Simulation summary

PET-OMAD-S (machine-learned potential) predicts that Zn2SSe (Cm) has a heat of formation of -0.74 eV per atom.
DFT (LDA) gives As3SbSe3Te3 (Pm) a heat of formation of -0.06 eV per atom.
DFT (LDA) predicts that SiGe (No. 194) has a heat of formation of 0.35 eV per atom.
MACE-MPA-0 (machine-learned potential) gives AgAl5 (No. 10) a heat of formation of 0.00 eV per atom.
rev-vdW-DF2 predicts that TaMoSe3Te (No. 156) has a heat of formation of -0.58 eV per atom.
DFT-PBEsol predicts that In3ScO6 (No. 146) (remark: doubtful: it includes the strain energy of another functional's geometry) has a heat of formation of -2.10 eV per atom.
SevenNet-l3i5 (machine-learned potential) predicts that BiInGa2O6 (No. 148) (R-3 site ordering, fraction of unlike pairs = 100%) has a heat of formation of -1.53 eV per atom.
rSCAN predicts that BiSb (No. 225) has a heat of formation of 0.06 eV per atom.
DFT-PBEsol predicts that Ba4Y2ScInSe10 (No. 8) has a heat of formation of -1.78 eV per atom.
optB88-vdW predicts that NiAs-type BaO has a heat of formation of -2.99 eV per atom. In experiments on BaO (Fm-3m), the formation enthalpy is -548 kJ/mol (quoted experimental value).
DFT-PBEsol predicts that Sr2TiMoO6 (No. 123) has a heat of formation of -2.90 eV per atom.
DFT-PBEsol gives MnNiF4 (Cmmm) (remark: not the ground state) a heat of formation of -1.92 eV per atom.